{"compound": "ZnO", "space_group": "#87", "observed": "ZnO (P63mc): volume 11.80 Å³/atom (diffraction)", "method": "r²SCAN", "volume per atom [Å^3/atom]": 14.0}
{"compound": "H2AsPZrO6", "space_group": "P3m1", "method": "rVV10", "remark": "doubtful: the cell and its end members may not have kept one structure", "H2P2ZrO6–H2As2ZrO6 mixing energy (P-3m1 endmembers as reference) [meV/atom]": 2.838}
{"compound": "Al2GeS", "space_group": "#122", "system": "-1.5% biaxial strain in the (110) plane, other dimensions held", "method": "r²SCAN", "theoretical energy band gap [eV]": 1.41}
{"compound": "RaCd2Bi2", "space_group": "#164", "method": "r²SCAN", "density of electronic states g(E) within roughly 0.2 eV on either side of the Fermi level [states/eV per atom]": 0.069}
{"compound": "ordered In0.5Ga0.5N", "space_group": "#166", "system": "at 1.5 GPa", "method": "GFN1-xTB (tight binding)", "volume per atom [Å^3/atom]": 12.4}
{"compound": "CsZnSbBr4Cl2", "space_group": "C2", "method": "r2SCAN+D3(BJ)", "hole effective mass (harmonic mean over directions) [m_0]": 5.176, "highest zone-center phonon frequency of the computed cell [cm^-1]": 234.7, "CsZnSbCl6–CsZnSbBr6 mixing energy (P312 endmembers as reference) [meV/atom]": -2.537}
{"compound": "Ag5Cu", "space_group": "#123", "method": "r²SCAN", "density of electronic states g(E) within roughly 0.2 eV on either side of the Fermi level [states/eV per atom]": 0.271}
{"compound": "Ca2Sn4SeS5", "space_group": "Cmmm", "method": "mBEEF", "theoretical energy band gap [eV]": 0.56}